Simulation summary

Within r²SCAN, Al2Se5Sr2 in Pbca, no. 61 is found to have a mean atomic volume of 27 Å³/atom.

Ga2Sb2TeZn in Imm2, no. 44 was studied in r²SCAN, where its magnetization M equals 0.0 μB/atom.

Within r²SCAN, Cu3GeO5 in Pmma, no. 51 is found to have a maximum local moment m_max of 0.62 μ_B, a μ0M of 0.00 T and an energy change from FM to the most stable non-FM ordering of -32 meV per magnetic atom.

A (331)-oriented surface of CuScSn in F-43m, no. 216 was studied in r²SCAN, where its E_surf equals 1.6 J/m².

Within r2SCAN+rVV10, C4Ga4N8O2 in Cc, no. 9 is found to have a calculated Eg of 3.8 eV.

Within r²SCAN, FeTiW6 in R-3m, no. 166 is found to have a maximum local moment m_max of 2.57 μ_B, a μ0M of 0.18 T, an absolute DOS spin polarization at EF of 21 % and an energy change from FM to the most stable non-FM ordering of 95 meV per magnetic atom.

MoSr3Te5 in Amm2, no. 38 was studied in r²SCAN, where its enthalpy of formation equals -1.1 eV per atom.

Au8Bi in P4/nmm was studied in r²SCAN, where its magnetization M equals 0.0 μB/atom.

P3Sc2Y2Zr in P2_1/c, no. 14 was studied in r²SCAN (remark: the magnetic order is undecided), where its magnetization M equals 0.1 μB/atom.

CuLa2OP2 in C2/m, no. 12 was studied in r2SCAN+rVV10, where its magnetization M equals 0.0 μB/atom.

Within r2SCAN+rVV10, Mn3SiBi2 in P-6m2 is found to have a mean atomic volume of 21 Å³/atom.

Within r2SCAN+rVV10, HfMnSc2Se6 in P2/c, no. 13 is found to have an enthalpy of formation of -1.6 eV per atom.

Within r2SCAN+rVV10, GaSnO2 in P21/c is found to have a magnetization M of 0.0 μB/atom.

Within the RPA on the volume (on r2SCAN's orbitals), BaLaLiO6Te in R3, no. 146 is found to have a V0 (RPA) of 12.94 Å³/atom.

Within r²SCAN, Al3CrPd in P3m1, no. 156 (remark: the magnetic order is undecided) is found to have a maximum local moment m_max of 3.20 μ_B and an absolute DOS spin polarization at EF of 0.00 %.

ordered Cr2Se0.5S2.5 in C2, no. 5 was studied in r2SCAN+rVV10, where its calculated Eg equals 0.7 eV.

A (01-12)-oriented surface of PSScZn in P3m1, no. 156 was studied in r2SCAN+rVV10, where its E_surf equals 0.8 J/m².

Within r2SCAN+U, Ni2O7V2 in P2_1/c, no. 14 is found to have a G-modulus of 58 GPa and a Young's modulus (Y) of 150 GPa.

Cd2FeMgO8Sn2 in P222_1, no. 17 was studied in r2SCAN+U, where its mass density equals 6.19 g cm⁻³ and its signed distance to the hull of all other phases (positive above) equals -6 meV/atom.

NO2Ta2 in P6_3/m, no. 176 was studied in PET-MAD, harmonic, on a structure that the potential relaxed and DFT didn't, where its lowest Γ-point optical phonon frequency from a machine-learned potential (negative if imaginary) equals 24 cm⁻¹, its maximum phonon frequency at Γ from a machine-learned interatomic potential (no NAC) equals 958 cm⁻¹, its phonon ω_min over cell-doubling q (ML potential, < 0 if imaginary) equals 15 cm⁻¹, its MLIP minimum phonon frequency ω_min (negative if imaginary, otherwise 0) equals 0 cm⁻¹, its MLIP maximum phonon frequency equals 958 cm⁻¹ and its average vibrational frequency calculated with a machine-learned force field equals 373 cm⁻¹.

Within r²SCAN, Au4Cu2La in Pna2_1, no. 33 (NM calculation) is found to have a mean atomic volume of 18 Å³/atom.

Within r²SCAN, SrW5Si3 in Pmma is found to have a mean atomic volume of 18 Å³/atom.

Within r2SCAN+rVV10, F2Na15O18ReSn4 in P2, no. 3 is found to have a bulk modulus B0 of 76 GPa.

Within r²SCAN, LaN5Zr3 in P-6m2, no. 187 is found to have an enthalpy of formation of -1.7 eV per atom.

PuCmFe4 in R-3m, no. 166 was studied in r²SCAN, where its maximum local moment m_max equals 7.25 μ_B, its μ0M equals 0.49 T, its absolute DOS spin polarization at EF equals 79 % and its energy change from FM to the most stable non-FM ordering equals -226 meV per magnetic atom.

Within r2SCAN+rVV10, AlFe2Sb in P-6m2, no. 187 is found to have a mass density of 6.56 g cm⁻³, a signed distance to the hull of all other phases (positive above) of 189 meV/atom, a cohesive energy (E_coh) of 4.07 eV per atom and a D(EF) of 0.51 per eV per atom.

Within r2SCAN+rVV10, GeHgTe2 in R-3m, no. 166 is found to have a relative energy of the chalcopyrite phase of 159 meV/atom.

Within r2SCANh, MoAgAsS in R3m is found to have a magnetization M of 0.0 μB/atom.

Within r²SCAN, YRh2Si2 in P4/nmm (no spin) is found to have a mean atomic volume of 16 Å³/atom.

Within r2SCANh, trigonal Br9Cs3Sb2 is found to have a mean atomic volume of 38 Å³/atom. Experiment gives it a volume of 37.80 Å³/atom (diffraction).

Within HSEsol, BaCd2P2 in P-3m1, no. 164 is found to have a calculated Eg of 1.5 eV. In the lab, it shows a band gap of 1.46 eV (powder, photoluminescence).

Within r2SCAN+U, AlCo2InO6 in P2_1/c, no. 14 is found to have an enthalpy of formation of -1.9 eV per atom.